Calculated properties

Formula; Symmetry; Case; Functional; Remark; Result; measured
Te₁₆O₃₃; P1, #1; -; r2SCAN+rVV10; -; magnetic moment 0.0 μB per atom; -
Pd₂ZnAl; Fm3̄m, #225; (331)-oriented surface; r²SCAN; -; surface energy 1.5 J/m²; -
Sc₃TaC₂NBr; P6₃mc, #186; -; r²SCAN; -; calculated band gap 0.0 eV; -
UCo15Ga16; Fm-3m; no spin; r²SCAN; -; formation energy 0.0 eV per atom; -
Heusler Co₂NbGa; -; (211)-oriented surface; r²SCAN; -; work function 4.0 eV; -
VCr₂B₄; Immm, #71; rich: B; r²SCAN; -; "surface energy of the lowest termination of the easiest face at the B-rich limit 2.63 J/m²; work function of the lowest termination of the easiest face at the B-rich limit 4.85 eV"; -
CBTS; P3₁21, #152; -; HSE; -; calculated band gap 1.8 eV; band gap = 1.96 eV (powder)
BiCuI₄; P4₁22, #91; H in an interstitial position; r2SCAN, against HSE06's band edges; -; "defect's donor level, below the conduction-band bottom 1.04 eV; defect's acceptor level, above the valence-band top 1.34 eV; defect's deepest level, from the nearer band edge 1.04 eV; formation energy of interstitial H⁺ at the valence-band top 0.46 eV"; -
Li3CuMo2O8; R3; -; r2SCAN+U; -; formation energy -2.0 eV per atom; -
Cd4In5Ga3S16; R-3m; -; r²SCAN; -; calculated least direct gap 1.70 eV; -
samarium tantalum oxynitride; P2₁2₁2₁, #19; -; HSE; 4f levels left out; calculated least direct gap 2.42 eV; -
Ba₄Cu₅Ag; P2₁/m, #11; -; r²SCAN; -; "shear modulus 13 GPa; Young's modulus 33 GPa"; -
CsSiC₃; P3̄m1, #164; -; r²SCAN; -; volume 19 Å³ per atom; -
Mo₃Ge₂N₂; P6̄m2, #187; -; r²SCAN; -; bulk modulus 240 GPa; -
CaCuP; P63/mmc; -; r²SCAN; -; formation energy -1.0 eV per atom; -
Rh₄Zr₃Te₄; P4̄3m, #215; -; r²SCAN; -; formation energy -1.0 eV per atom; -